LiHg2InS4 (I-4) was studied in rSCAN, where its volume equals 24.2 Å³/atom.

Within PBEsol, Rh2AlGa (Fm-3m) (1 + 1 superlattice) is found to have a volume of 13.3 Å³/atom.

Al3Ga3N3P2As (Pm) (m/n superlattice, m = 1, n = 1) was studied in PBEsol, where its volume equals 15.2 Å³/atom.

Within PBEsol, Nb2SiB (P63/mmc) is found to have a volume of 14.2 Å³/atom.

Experimentally, Zr2Co (I4/mcm) has a volume of 18.62 Å³/atom (diffraction). Within r2SCAN, Zr2Co (I4/mmm) is found to have a volume of 18.7 Å³/atom.

Within PET-OMat-S (machine-learned potential), Zr6Al2BC (R-3m) (2 + 2 superlattice) is found to have a volume of 19.1 Å³/atom.

Sn2Sb2O4ICl (Amm2) was studied in PBEsol (remark: doubtful: it relaxed to a cell whose proportions differ from the given one's by over 8%), where its volume equals 19.2 Å³/atom.

PdPtTe2 (P-3m1) (m/n superlattice, m = 3, n = 3) was studied in PBEsol, where its volume equals 21.2 Å³/atom.

Within PBEsol, Rh3Fe (P6_3/mmc) is found to have a volume of 13.1 Å³/atom.

Ti2CrCo (P4/mmm) was studied in PBEsol, where its volume equals 13.0 Å³/atom.

Mg2Zn2SSe3 (Cm) was studied in r2SCAN, where its volume equals 23.6 Å³/atom.

TiGaRuIr (P3m1) (m/n superlattice, m = 3, n = 3) was studied in r2SCAN, where its volume equals 14.1 Å³/atom.

FeCo4 (I4/m) was studied in PBEsol, where its volume equals 10.6 Å³/atom.

Within SevenNet-0+D3(BJ) (machine-learned potential), Li2Nb2FeRuPb2 (P-4m2) (2 + 2 superlattice) is found to have a volume of 15.4 Å³/atom.

Within MACE-MPA-0 (machine-learned potential), LaLuO3 (P2/c) (m/n superlattice, m = 2, n = 2) is found to have a volume of 14.6 Å³/atom.

IrRhGe2 (P21/c) (2 + 2 superlattice) was studied in PBEsol, where its volume equals 15.1 Å³/atom.